Simulation summary

Q: What does HSE06 hybrid DFT give for orthorhombic Ba4SeSTe2 [Pmm2] (remark: doubtful: the k-points may have missed a band edge, or a crossing of bands)?
A: The theoretical band gap is 2.25 eV.

Task: estimate the r2SCAN meta-GGA result for orthorhombic La2Y2Hf3 [Amm2].
Answer: theoretical band gap 0.00 eV

Task: estimate the HSE06+D3(BJ) result for a two-dimensional structure of monoclinic ScBi4SbTe9 [Cm] (1 ML).
Answer: theoretical band gap 1.48 eV

Task: estimate the HSE06 hybrid DFT result for monoclinic CrPd3Au [C2/c] (remark: not the ground state).
Answer: theoretical band gap 0.00 eV

Q: What does rVV10 give for a two-dimensional structure of rhombohedral Ag2RhCl6 [R-3] (2 layers thick)?
A: The theoretical band gap is 0.00 eV.

Q: What does DFT-LDA give for tetragonal U2PtC2(110) [I4/mmm] (film thickness 4.9 Å)?
A: The theoretical band gap is 0.00 eV.
In experiments on bulk U2PtC2 (tetragonal, I4/mmm), the band gap is 0 eV (a metal, no gap).

Task: estimate the HSE06 hybrid DFT result for tetragonal RhPt2Al3(110) [P4/mmm] (film thickness 6.2 Å).
Answer: theoretical band gap 0.00 eV

Task: estimate the DFT (PBEsol) result for the (100) surface of Ta4MoC4 [I4/m] (3.5 Å film).
Answer: theoretical band gap 0.00 eV

Q: What does GW (G0W0 from r²SCAN) give for β-plumbic oxide(100) [P42/mnm] (film thickness 7.5 Å)?
A: The theoretical band gap is 1.65 eV.
Experimentally, bulk PbO2 (β, P42/mnm) has an optical gap of 1.7 eV.

Task: estimate the HISS+SOC result for orthorhombic CuBiSF2(110) [Cmcm] (film thickness 11.0 Å).
Answer: theoretical band gap 3.57 eV

Task: estimate the MS2 result for Mo3Cu [Pm-3n].
Answer: theoretical band gap 0.00 eV

Task: estimate the revPBE0 result for monoclinic Hg2Zn3SeS3Te [Pm].
Answer: theoretical band gap 1.27 eV

Q: What does HSE06 hybrid DFT give for monoclinic LaSnBi2 [C2/m]?
A: The theoretical band gap is 0.00 eV.

Q: What does HSE06 hybrid DFT give for monoclinic Hf2Nb3C2N3 [C2/m]?
A: The theoretical band gap is 0.00 eV.

Q: What does HISS give for monoclinic AgZnGaS3(010) [Cm] (film thickness 5.7 Å)?
A: The theoretical band gap is 3.29 eV.

Task: estimate the HISS result for tetragonal AgAl(100) [P4/mmm] (film thickness 12.8 Å).
Answer: theoretical band gap 0.00 eV

Q: What does HSE06 hybrid DFT give for monoclinic ZnCdSi2As4 [C2]?
A: The theoretical band gap is 1.70 eV.

Q: What does HSE06 hybrid DFT give for monoclinic Rh3Sn4(100) [C2/m] (film thickness 6.3 Å)?
A: The theoretical band gap is 0.00 eV.

Task: estimate the BEEF-vdW result for Sr3Zn2Sn4 [C2/m].
Answer: theoretical band gap 0.00 eV

Task: estimate the HSE12s result for monoclinic Ca2Ti2SnO8(110) [C2/m] (film thickness 10.5 Å).
Answer: theoretical band gap 5.19 eV

Task: estimate the HISS+SOC result for a (10-10)-cut slab of Pd6Sn2Si (roughly 12 angstroms thick, using the ordered phase's crystallographic axes, outermost palladium atoms replaced by platinum).
Answer: theoretical band gap 0.00 eV

Q: What does HSE06 hybrid DFT give for VWRh4 [P2/m]?
A: The theoretical band gap is 0.00 eV.

Q: What does HSE12s give for monoclinic Ag3Zn2F8(110) [C2/m] (film thickness 11.1 Å)?
A: The theoretical band gap is 0.19 eV.

Q: What does r2SCAN meta-GGA give for a (110) film of Sn (about 8 Å thick, with Bi for the outermost Sn)?
A: The theoretical band gap is 0.00 eV.

Task: estimate the TASK result for the (100) surface of Al5P2AsSb2 [Imm2] (8.2 Å film).
Answer: theoretical band gap 1.86 eV

Q: What does HSE06 hybrid DFT give for cubic K3WS4(001) [I-43m] (film thickness 19.0 Å)?
A: The theoretical band gap is 0.00 eV.

Task: estimate the r2SCAN meta-GGA result for tetragonal Ba2IrO4 [I4/mmm].
Answer: theoretical band gap 0.00 eV
In experiments on Ba2IrO4 (I4/mmm), the band gap is 0.11 eV (film, 295 K, optical absorption edge).

Task: estimate the HISS result for monoclinic MnFe3CoPd2Ni [C2/m].
Answer: theoretical band gap 0.00 eV

Task: estimate the r2SCAN meta-GGA result for monoclinic YLu3Sc4In2N10 [C2].
Answer: theoretical band gap 1.18 eV

Task: estimate the HSE06 hybrid DFT result for the (110) surface of NiNbO4 [I41md] (9.3 Å film).
Answer: theoretical band gap 1.29 eV

Q: What does HSE03 give for the (10-11) surface of SrAs2O6 [P63/mcm] (7.9 Å film)?
A: The theoretical band gap is 4.75 eV.

Q: What does r²SCAN+D3(BJ) give for a two-dimensional structure of orthorhombic ZrSe5 [Cmcm] (1 ML)?
A: The theoretical band gap is 0.00 eV.